First-principles data

Calculations on a two-dimensional crystal of bismuth telluride (both in-plane lattice constants changed by +1%) with PBE+D3(BJ) yield an IP of 5.5 eV.
With PET-MAD-S 1.6+D3(BJ) (machine-learned potential), we obtain for Hg3AsSe4I (P6_3mc, #186) (under 3 GPa) an atomic volume of 26 Å³ per atom.
With PBEsol, we obtain for HfTiS4 (I-4m2, #119) (remark: doubtful: it includes the strain energy of another functional's geometry) a formation energy of -1.3 eV/atom.
With GFN1-xTB (tight binding), we obtain for osbornite (titanium nitride) (under uniaxial strain of -1% in the [110] direction) a lowest optical phonon frequency at Γ (imaginary shown as negative) of 281.2 cm⁻¹.
With PBEsol, we obtain for AlBN2 (R3m, #160) (-1% equibiaxial strain in (0001)) (remark: without LO-TO splitting) a maximum zone-center phonon frequency (no LO-TO splitting) of 1025 cm⁻¹.
Calculations on TaNbSSe3 (P3m1) (-1.5% biaxial strain in the (0001) plane) with PBE+D3(BJ) yield a strain perpendicular to the (0001) plane of 0.770 %.
With PET-OMat-S (machine-learned potential), we obtain for Mg3ZnO4 (P-43m, #215) (-1% equibiaxial strain in (001)) an atomic volume of 12 Å³ per atom.
Calculations on Sn3GeSi2N8 (C2, #5) with PBE yield a hole eff. mass (directional harmonic avg.) of 1.577 m0.
Calculations on a two-dimensional crystal of Mo2SeS3 (uniaxial strain of -2.4% parallel to the shortest primitive vector) with PBEsol (remark: doubtful) yield an IP of 5.5 eV.
With PBEsol, we obtain for hafnium phosphide (Fm-3m, #225) an atomic volume of 17 Å³ per atom.
With r2SCAN+D3(BJ), we obtain for cesium lead fluoride (Amm2, #38) (remark: doubtful: it includes the strain energy of another functional's geometry) a total-energy difference E − E_Pm-3m of -3.83 meV/atom.
Calculations on Sn4GeSi3 (Pm) with PW91 yield a calculated energy band gap of 0.0 eV.
With LDA, we obtain for WVSn2S8 (C2/m, #12) (under uniaxial strain of +1.5% in the [010] direction) a calculated energy band gap of 0.0 eV.
Calculations on Sc4In3N7 (C2/m, #12) (under uniaxial strain of -2% in the [010] direction) with PBE yield a unit-cell parameter a of 10.35 angstrom, a b of 4.506 angstrom, a unit-cell parameter c of 7.318 angstrom, a crystallographic density Dx of 6.120 g/cm^3, a mean nearest-neighbour (NN) spacing of 2.233 angstrom and a shortest N–X distance (X in the first shell) of 2.213 angstrom.
Calculations on Pb2Zr2SSe5 (Amm2, #38) with PBE (remark: doubtful: the gap is so narrow that the bands may be inverted) yield a conduction-band effective mass of 0.41 m0.
Calculations on ε-indium monoselenide (-1.6% equibiaxial strain in (0001)) with RPBE+D3 yield a calculated direct gap Eg,dir of 0.600 eV. Measurements on unstrained InSe (P-6m2) find a band gap of 1.31 eV (4 K, near-band-edge photoluminescence peak).
Calculations on Ga2SeS (P3m1) with r²SCAN yield a calculated energy band gap of 1.7 eV.
With PBE, we obtain for HfZrN2 (P4/mmm, #123) (constrained to the HfTiN2 lattice) a bulk modulus of 392 GPa.
With PBEsol, we obtain for cadmium sulfide (P6_3mc, #186) a lowest optical phonon frequency at Γ (imaginary shown as negative) of 33.66 cm⁻¹.
With r²SCAN, we obtain for γ-silicon nitride a total-energy difference E − E_P63/m of 167.0 meV/atom.
Calculations on TlNiO2 (P6_3/mmc, #194) with PBE+U yield an atomic volume of 14 Å³ per atom.
Calculations on hexagonal boron nitride (shear strain of +1.5% between the [11-20] and [1-100] directions) with rev-vdW-DF2 (remark: without LO-TO splitting) yield a maximum zone-center phonon frequency (no LO-TO splitting) of 1355 cm⁻¹. Measurements on unstrained BN (hexagonal, P63/mmc) find a highest zone-centre phonon of 1370 cm⁻¹ (Lorentz oscillator parameters from literature infrared data).
Calculations on LiMnAs (P4/nmm, #129) (-0.5% equibiaxial strain in (001)) with PBEsol yield an atomic volume of 17 Å³ per atom. Experiment gives unstrained LiMnAs (P4/nmm) a volume of 18.72 Å³/atom (diffraction).
Calculations on Mg2TiSiO6 (R3) (+3% uniaxial strain along [0001], other dimensions held) with rigid-ion Morse (force field) yield a strain energy per atom of 7.812 meV/atom and a longitudinal stress in uniaxial tension (+) or compression (−) of 8.217 GPa.